Ag2CdSiS4 [I-42m] / r²SCAN / calculated smallest direct gap 1.56 eV [observed: Ag2CdSiS4 (Pmn21): band gap = 2.56 eV (powder, diffuse reflectance)]